Relaxed structures from a DFT study of interstitial Ar in MoSi2 (P6222)

They can include metastable forms and reference structures, such as a clean host or a free molecule. Learned potentials proposed many of the starting structures, and made any amorphous part.

A periodic cell (ArMo24Si48, charge +1, net moment 1 μB), relaxed in DD-RSH-CAM with forces of up to 0.13 eV/Å left:
73
Lattice="0 -7.9397 -6.5772 0 -7.9397 6.5772 -9.1679 0 -6.5772" pbc="T T T"
Si -8.02 -8.557 -11.033
Mo -7.849 -9.86 -9.019
Si -5.684 -8.594 -8.815
Si -8.029 -7.329 -8.832
Mo -5.716 -5.957 -8.775
Si -7.99 -4.615 -8.814
Ar -9.165 -9.975 -7.212
Si -9.047 -6.373 -6.821
Si -6.9 -13.224 -6.59
Mo -4.569 -11.916 -6.556
Si -6.713 -10.617 -6.574
Si -4.562 -9.216 -6.581
Mo -6.828 -7.905 -6.566
Mo -2.287 -7.948 -6.567
Si -4.569 -6.627 -6.588
Si -6.832 -5.255 -6.579
Mo -9.165 -3.956 -6.585
Mo -4.6 -4.004 -6.579
Si -6.854 -2.674 -6.591
Mo -5.66 -2.003 -4.468
Si -5.72 -15.228 -4.399
Mo -7.99 -13.918 -4.366
Si -5.764 -12.561 -4.389
Si -3.406 -11.279 -4.372
Si -8.031 -11.24 -4.408
Mo -5.699 -9.934 -4.36
Mo -1.162 -9.925 -4.392
Si -3.437 -8.605 -4.37
Si -5.652 -7.252 -4.397
Si -1.135 -7.26 -4.413
Mo -8.032 -5.983 -4.389
Mo -3.463 -5.965 -4.372
Si -5.749 -4.629 -4.374
Si -7.965 -3.334 -4.423
Si -3.466 -3.324 -4.361
Si -1.221 -4.624 -4.35
Si -7.713 -8.578 -4.131
Si -1.297 -11.403 -2.322
Si -1.231 -8.468 -2.321
Si -3.477 -15.244 -2.187
Mo -1.173 -13.91 -2.186
Si -3.46 -12.6 -2.177
Si -5.742 -11.277 -2.187
Mo -8.025 -9.954 -2.164
Mo -3.444 -9.955 -2.181
Si -5.685 -8.588 -2.172
Si -3.509 -7.276 -2.186
Mo -5.735 -5.95 -2.192
Mo -1.174 -5.909 -2.241
Si -8.023 -4.57 -2.183
Si -3.437 -4.617 -2.183
Si -5.722 -3.319 -2.225
Si -1.195 -3.311 -2.179
Mo -3.456 -1.993 -2.162
Si -8.066 -7.232 -2.137
Si -0.007 -14.606 0.022
Si -2.322 -13.26 0.019
Si -4.581 -9.221 -0.019
Mo -6.88 -7.932 -0.024
Mo -2.344 -7.88 -0.041
Si -4.583 -6.625 0.003
Si -2.313 -5.283 -0.02
Si -2.287 -2.674 0.013
Si -0.009 -1.303 0.006
Mo -0.068 -12.142 0.139
Si -2.388 -10.69 0.057
Si -0.038 -8.279 0.855
Si -1.142 -4.665 2.138
Si -3.485 -8.622 2.181
Mo -3.452 -5.947 2.195
Mo -1.239 -9.924 2.251
Si -1.366 -7.243 2.361
Si -1.135 -8.615 4.421

A periodic cell (ArMo24Si48), relaxed in DD-RSH-CAM with forces of up to 0.16 eV/Å left:
73
Lattice="0 -7.9397 -6.5772 0 -7.9397 6.5772 -9.1679 0 -6.5772" pbc="T T T"
Si -7.98 -8.543 -10.959
Mo -8.152 -5.929 -10.63
Mo -7.993 -9.966 -8.766
Si -5.709 -8.634 -8.709
Si -8.068 -7.334 -8.691
Mo -5.693 -5.972 -8.709
Si -8.002 -4.6 -8.662
Si -6.813 -12.198 -7.479
Si -4.562 -9.275 -6.556
Mo -2.285 -7.963 -6.571
Si -4.548 -6.667 -6.566
Si -6.866 -5.281 -6.558
Mo -4.562 -3.978 -6.555
Si -6.839 -2.7 -6.595
Mo -4.501 -11.851 -6.529
Mo -6.855 -7.951 -6.534
Si -9.161 -6.659 -6.542
Mo -9.147 -3.977 -6.526
Si -9.141 -1.338 -6.544
Si -6.977 -10.363 -6.29
Ar -6.908 -13.898 -6.009
Si -3.374 -11.25 -4.369
Mo -1.128 -9.938 -4.366
Si -3.414 -8.598 -4.368
Si -5.671 -7.296 -4.377
Mo -8.007 -5.992 -4.405
Mo -3.395 -5.972 -4.413
Si -5.718 -4.65 -4.406
Si -7.97 -3.269 -4.421
Si -3.377 -3.349 -4.385
Mo -5.695 -1.998 -4.388
Si -5.648 -15.337 -4.252
Si -8.037 -11.348 -4.298
Mo -5.673 -9.88 -4.323
Si -8.04 -8.602 -4.327
Si -1.137 -7.294 -4.334
Si -1.138 -4.645 -4.327
Si -5.65 -12.478 -4.236
Si -8.324 -4.643 -2.44
Si -5.478 -3.257 -2.377
Si -3.469 -15.261 -2.191
Mo -1.182 -13.927 -2.224
Si -3.423 -12.589 -2.183
Si -1.224 -11.243 -2.173
Mo -8.046 -9.965 -2.207
Mo -3.394 -9.959 -2.185
Si -5.631 -8.601 -2.205
Si -1.104 -8.617 -2.186
Si -8.003 -7.305 -2.16
Si -3.401 -7.297 -2.198
Mo -5.621 -5.957 -2.248
Si -3.365 -4.671 -2.165
Si -1.145 -3.332 -2.166
Mo -3.397 -1.982 -2.198
Si -5.73 -11.249 -2.147
Mo -1.206 -5.983 -2.079
Mo -6.802 -8.217 -0.118
Si -0.139 -14.614 -0.011
Si -2.297 -13.198 0.015
Mo -0.025 -11.877 -0.025
Si -2.274 -10.609 0.021
Si -4.555 -9.303 -0.012
Si -0.035 -9.239 0.012
Mo -2.264 -7.983 0.024
Si -4.483 -6.725 -0.032
Si -2.3 -5.261 0.036
Si -2.268 -2.667 0.006
Mo -1.143 -9.942 2.201
Si -3.423 -8.622 2.188
Si -1.134 -7.329 2.201
Mo -3.437 -5.993 2.198
Si -1.182 -4.631 2.185
Si -1.087 -8.614 4.405

A periodic cell (ArMo24Si48, charge -2), relaxed in DD-RSH-CAM with forces of up to 0.18 eV/Å left:
73
Lattice="0 -7.9397 -6.5772 0 -7.9397 6.5772 -9.1679 0 -6.5772" pbc="T T T"
Si -7.978 -8.574 -10.948
Mo -8.084 -6.001 -10.598
Mo -7.989 -9.939 -8.789
Si -5.703 -8.639 -8.719
Si -8.056 -7.364 -8.664
Mo -5.667 -5.971 -8.684
Si -7.983 -4.631 -8.647
Si -6.728 -11.947 -7.536
Si -4.576 -9.317 -6.565
Mo -2.293 -7.981 -6.569
Si -4.54 -6.683 -6.556
Si -6.858 -5.278 -6.55
Si -6.839 -2.693 -6.584
Mo -6.849 -7.944 -6.515
Si -9.156 -6.664 -6.534
Mo -9.125 -3.972 -6.521
Mo -4.574 -3.974 -6.545
Si -9.14 -1.336 -6.539
Si -7.138 -10.335 -6.198
Ar -7.019 -13.765 -6.12
Si -3.382 -11.259 -4.381
Mo -1.135 -9.939 -4.359
Si -3.426 -8.608 -4.377
Si -5.665 -7.306 -4.37
Mo -8.022 -5.98 -4.403
Mo -3.378 -5.981 -4.406
Si -5.732 -4.653 -4.412
Si -1.085 -4.693 -4.379
Si -3.345 -3.361 -4.392
Si -7.962 -3.293 -4.379
Mo -5.676 -1.986 -4.398
Si -5.695 -15.286 -4.279
Si -5.657 -12.513 -4.258
Si -8.08 -11.389 -4.264
Mo -5.688 -9.878 -4.305
Si -8.047 -8.592 -4.314
Si -1.122 -7.307 -4.328
Si -5.352 -3.295 -2.45
Si -8.266 -4.696 -2.365
Mo -5.653 -5.97 -2.272
Si -3.465 -15.264 -2.185
Mo -1.187 -13.928 -2.222
Si -3.43 -12.586 -2.184
Si -5.738 -11.256 -2.157
Si -1.227 -11.245 -2.203
Mo -8.055 -9.974 -2.2
Mo -3.407 -9.951 -2.192
Si -5.647 -8.599 -2.199
Si -1.113 -8.619 -2.188
Si -8.011 -7.31 -2.151
Si -3.416 -7.302 -2.193
Si -3.33 -4.709 -2.156
Si -1.136 -3.353 -2.176
Mo -3.357 -1.972 -2.213
Mo -1.183 -6.002 -2.08
Mo -0.133 -11.844 -0.079
Mo -6.804 -8.193 -0.09
Si -0.194 -14.591 0.012
Si -2.304 -13.172 0.012
Si -2.286 -10.609 0.002
Si -4.558 -9.29 -0.012
Si -0.071 -9.238 -0.007
Mo -2.279 -7.972 0.036
Si -4.514 -6.688 -0.023
Si -2.28 -5.278 0.037
Mo -4.396 -3.973 0.023
Si -2.248 -2.68 0.006
Mo -1.14 -9.94 2.209
Si -3.442 -8.601 2.187
Si -1.139 -7.33 2.21
Mo -3.424 -5.99 2.217
Si -1.17 -4.628 2.188
Si -1.084 -8.613 4.408

A periodic cell (ArMo24Si48, charge -4), relaxed in DD-RSH-CAM with forces of up to 0.12 eV/Å left:
73
Lattice="0 -7.9397 -6.5772 0 -7.9397 6.5772 -9.1679 0 -6.5772" pbc="T T T"
Si -8.03 -8.591 -10.954
Mo -8.088 -6.016 -10.695
Mo -8.087 -9.9 -8.825
Si -5.727 -8.689 -8.735
Si -8.063 -7.353 -8.7
Mo -5.698 -5.997 -8.699
Si -7.997 -4.642 -8.688
Si -6.657 -11.696 -7.791
Si -4.597 -9.335 -6.562
Mo -2.288 -7.996 -6.571
Si -4.549 -6.709 -6.564
Si -6.881 -5.289 -6.582
Mo -4.575 -3.989 -6.557
Si -6.844 -2.679 -6.572
Mo -6.851 -7.958 -6.51
Si -9.162 -6.674 -6.535
Mo -9.123 -3.977 -6.528
Si -9.151 -1.371 -6.547
Ar -7.033 -13.479 -6.301
Si -7.122 -10.363 -6.192
Si -5.764 -4.694 -4.476
Mo -1.157 -9.932 -4.366
Si -3.427 -8.627 -4.384
Si -5.655 -7.334 -4.38
Mo -8.041 -5.963 -4.419
Mo -3.372 -6.012 -4.434
Si -1.142 -4.672 -4.352
Si -3.336 -3.359 -4.41
Si -7.958 -3.311 -4.365
Mo -5.665 -1.986 -4.421
Si -5.715 -15.262 -4.338
Si -5.664 -12.529 -4.252
Si -8.074 -11.367 -4.273
Si -3.37 -11.267 -4.338
Mo -5.697 -9.886 -4.288
Si -8.06 -8.579 -4.312
Si -1.149 -7.316 -4.329
Si -5.134 -3.438 -2.601
Mo -5.603 -6.015 -2.327
Si -8.278 -4.68 -2.335
Si -3.48 -15.29 -2.162
Si -3.415 -12.595 -2.157
Si -1.214 -11.245 -2.166
Mo -8.045 -9.973 -2.194
Mo -3.41 -9.957 -2.176
Si -5.658 -8.604 -2.174
Si -1.132 -8.618 -2.174
Si -3.441 -7.318 -2.198
Si -1.145 -3.338 -2.158
Mo -3.338 -1.981 -2.175
Mo -1.153 -13.935 -2.142
Si -5.747 -11.273 -2.146
Si -7.983 -7.29 -2.147
Mo -1.175 -6 -2.102
Si -3.311 -4.772 -2.066
Si -0.107 -14.704 0.046
Si -2.291 -13.189 0.022
Mo -0.179 -11.784 0.027
Si -2.282 -10.597 0.022
Si -4.559 -9.268 0.006
Si -0.083 -9.244 0.007
Mo -6.834 -8.167 -0.028
Mo -2.287 -7.954 0.046
Si -4.529 -6.648 -0.011
Si -2.26 -2.701 0.032
Si -2.27 -5.284 0.085
Mo -4.367 -3.979 0.131
Si -3.439 -8.584 2.217
Si -1.145 -7.318 2.248
Si -1.146 -4.634 2.217
Mo -1.161 -9.906 2.252
Mo -3.391 -6.002 2.27
Si -1.068 -8.607 4.419

A periodic cell (ArMo24Si48, charge -3, net moment 1 μB), relaxed in DD-RSH-CAM with forces of up to 0.19 eV/Å left:
73
Lattice="0 -7.9397 -6.5772 0 -7.9397 6.5772 -9.1679 0 -6.5772" pbc="T T T"
Si -8.087 -8.605 -10.961
Mo -8.066 -9.912 -8.791
Si -8.048 -7.285 -8.766
Si -8.031 -4.606 -8.761
Si -5.703 -8.634 -8.737
Mo -5.735 -6.023 -8.71
Si -7.061 -13.198 -6.697
Si -6.874 -10.615 -6.597
Si -9.163 -9.24 -6.577
Si -4.593 -9.246 -6.618
Mo -6.874 -7.955 -6.565
Mo -2.297 -7.967 -6.551
Si -4.566 -6.661 -6.564
Si -6.896 -5.284 -6.591
Si -9.16 -14.645 -6.546
Mo -4.58 -3.975 -6.538
Si -6.928 -2.671 -6.546
Ar -4.887 -13.469 -5.486
Mo -8.092 -13.886 -4.397
Si -3.443 -11.331 -4.389
Si -8.11 -11.17 -4.433
Mo -5.758 -9.903 -4.386
Mo -1.164 -9.935 -4.382
Si -8.039 -8.561 -4.382
Si -3.483 -8.65 -4.431
Si -5.721 -7.293 -4.385
Si -1.135 -7.297 -4.386
Mo -8.041 -5.952 -4.428
Mo -3.421 -5.948 -4.425
Si -5.761 -4.628 -4.401
Si -1.167 -4.604 -4.387
Si -8.041 -3.331 -4.388
Si -3.41 -3.304 -4.377
Mo -5.773 -2.043 -4.382
Si -5.841 -15.391 -4.265
Si -6.098 -12.334 -3.927
Si -3.283 -7.339 -2.375
Mo -5.829 -5.928 -2.253
Si -5.847 -3.311 -2.257
Mo -3.378 -1.929 -2.27
Si -1.18 -11.264 -2.191
Mo -3.435 -9.951 -2.195
Mo -8.047 -9.926 -2.188
Si -5.754 -8.595 -2.213
Si -1.103 -8.62 -2.18
Si -8.051 -7.274 -2.173
Mo -1.138 -5.942 -2.203
Si -8.064 -4.613 -2.223
Si -3.406 -4.602 -2.23
Si -1.18 -3.292 -2.19
Si -3.448 -15.297 -2.134
Mo -1.044 -13.884 -2.07
Si -3.378 -12.557 -2.138
Si -5.704 -11.115 -2.024
Si -4.579 -7.091 -0.508
Mo -4.574 -3.71 -0.282
Si -2.282 -13.201 0.011
Mo -0.028 -11.854 0.014
Si -2.268 -10.597 -0.002
Mo -6.926 -8.02 0.032
Mo -2.301 -7.976 -0.027
Si -0.017 -6.649 0
Si -2.336 -5.256 0.009
Mo -0.007 -3.976 -0.009
Si -2.317 -2.656 -0.011
Si -0.031 -1.323 -0.012
Si -4.572 -9.371 0.078
Mo -1.128 -9.904 2.168
Si -3.467 -8.511 2.203
Si -1.102 -7.288 2.236
Si -1.139 -4.652 2.205
Mo -3.14 -6.015 2.487
Si -1.129 -8.592 4.387

A periodic cell (ArMo24Si48, charge -1, net moment 1 μB), relaxed in DD-RSH-CAM with forces of up to 0.12 eV/Å left:
73
Lattice="0 -7.9397 -6.5772 0 -7.9397 6.5772 -9.1679 0 -6.5772" pbc="T T T"
Si -7.996 -8.573 -10.95
Mo -8.115 -5.978 -10.642
Mo -8.008 -9.944 -8.786
Si -5.709 -8.642 -8.727
Si -8.064 -7.35 -8.687
Mo -5.686 -5.979 -8.701
Si -7.994 -4.63 -8.662
Si -6.758 -11.939 -7.588
Si -4.577 -9.306 -6.564
Mo -2.291 -7.978 -6.564
Si -4.546 -6.683 -6.562
Si -6.865 -5.282 -6.561
Mo -4.565 -3.977 -6.552
Si -6.843 -2.693 -6.584
Mo -6.856 -7.95 -6.523
Si -9.157 -6.664 -6.537
Mo -9.134 -3.981 -6.524
Si -9.145 -1.356 -6.54
Si -7.099 -10.338 -6.195
Ar -6.975 -13.719 -6.14
Si -3.377 -11.256 -4.373
Mo -1.139 -9.945 -4.364
Si -3.423 -8.61 -4.373
Si -5.667 -7.306 -4.368
Mo -8.016 -5.985 -4.402
Mo -3.384 -5.981 -4.41
Si -5.729 -4.662 -4.428
Si -3.354 -3.354 -4.394
Si -7.967 -3.29 -4.392
Mo -5.68 -1.99 -4.393
Si -5.695 -15.294 -4.296
Si -8.064 -11.377 -4.262
Mo -5.679 -9.878 -4.306
Si -8.046 -8.592 -4.315
Si -1.135 -7.308 -4.33
Si -1.12 -4.668 -4.349
Si -5.644 -12.499 -4.242
Si -5.328 -3.312 -2.466
Si -8.303 -4.682 -2.392
Mo -5.636 -5.962 -2.271
Si -3.47 -15.268 -2.183
Mo -1.173 -13.927 -2.2
Si -3.423 -12.59 -2.178
Si -1.223 -11.246 -2.186
Mo -8.047 -9.969 -2.202
Mo -3.401 -9.956 -2.179
Si -5.647 -8.599 -2.185
Si -1.115 -8.622 -2.187
Si -7.995 -7.311 -2.151
Si -3.415 -7.305 -2.194
Si -3.328 -4.71 -2.153
Si -1.139 -3.341 -2.167
Mo -3.367 -1.975 -2.207
Si -5.737 -11.255 -2.145
Mo -1.185 -5.996 -2.087
Mo -6.819 -8.202 -0.067
Si -0.142 -14.654 0.011
Si -2.298 -13.191 0.018
Mo -0.082 -11.849 -0.032
Si -2.274 -10.607 0.014
Si -4.557 -9.293 -0.005
Si -0.062 -9.232 0.004
Mo -2.275 -7.974 0.033
Si -4.511 -6.7 -0.019
Si -2.286 -5.274 0.043
Mo -4.429 -3.946 0.033
Si -2.264 -2.678 0.009
Mo -1.137 -9.938 2.209
Si -3.436 -8.601 2.193
Si -1.139 -7.328 2.215
Mo -3.426 -5.991 2.219
Si -1.173 -4.635 2.193
Si -1.081 -8.614 4.411

A periodic cell (ArMo24Si48, charge +1, net moment 1 μB), relaxed in HSE06:
73
Lattice="0 -7.9397 -6.5772 0 -7.9397 6.5772 -9.1679 0 -6.5772" pbc="T T T"
Si -8.056 -8.567 -10.949
Mo -8.016 -9.899 -8.762
Si -5.72 -8.573 -8.763
Si -8 -7.249 -8.756
Mo -5.746 -5.955 -8.778
Si -7.984 -4.607 -8.763
Si -9.144 -14.568 -6.596
Si -6.876 -13.223 -6.577
Mo -9.116 -11.974 -6.62
Si -6.877 -10.631 -6.596
Si -4.603 -9.232 -6.591
Mo -2.29 -7.951 -6.58
Mo -6.857 -7.902 -6.579
Si -4.625 -6.653 -6.579
Si -9.131 -6.585 -6.557
Si -6.884 -5.28 -6.588
Mo -9.166 -3.959 -6.567
Mo -4.623 -4.002 -6.568
Si -6.896 -2.695 -6.581
Si -9.069 -9.156 -6.526
Si -3.441 -11.293 -4.458
Mo -5.8 -9.906 -4.469
Si -5.696 -15.227 -4.39
Mo -8.011 -13.898 -4.385
Si -5.743 -12.561 -4.401
Si -7.977 -11.225 -4.397
Mo -1.137 -9.919 -4.387
Si -7.995 -8.586 -4.364
Si -3.499 -8.575 -4.419
Si -5.712 -7.281 -4.377
Si -1.146 -7.246 -4.437
Mo -7.999 -5.939 -4.372
Mo -3.428 -5.922 -4.385
Si -5.806 -4.655 -4.394
Si -8.022 -3.304 -4.372
Mo -5.763 -1.976 -4.358
Si -0.928 -4.668 -4.211
Si -3.743 -3.327 -4.135
Mo -3.614 -9.998 -2.438
Si -3.432 -12.526 -2.253
Si -1.066 -11.386 -2.32
Si -0.989 -8.445 -2.32
Si -3.475 -15.239 -2.237
Mo -1.126 -13.947 -2.241
Si -5.783 -11.26 -2.242
Mo -8.008 -9.919 -2.165
Si -5.744 -8.593 -2.222
Si -8.027 -7.295 -2.187
Si -3.442 -7.342 -2.183
Mo -5.729 -5.963 -2.191
Mo -1.119 -5.94 -2.184
Si -7.952 -4.635 -2.189
Si -5.777 -3.325 -2.172
Si -1.16 -3.295 -2.156
Mo -3.435 -1.957 -2.164
Si -3.396 -4.674 -2.138
Ar -2.296 -9.88 -0.632
Si -2.411 -13.477 -0.244
Si -4.746 -9.226 0.006
Mo -6.888 -7.933 0.022
Si -4.559 -6.624 -0.013
Si -2.28 -5.24 0.022
Mo -4.575 -3.974 -0.024
Si -2.281 -2.668 0.007
Si -0.001 -1.294 0.012
Mo -2.216 -7.702 0.142
Si -2.251 -11.579 0.856
Mo -1.058 -9.926 2.248
Si -3.433 -8.606 2.171
Si -1.066 -7.282 2.228
Mo -3.47 -5.928 2.21
Si -1.157 -4.645 2.167
Si -1.1 -8.599 4.399
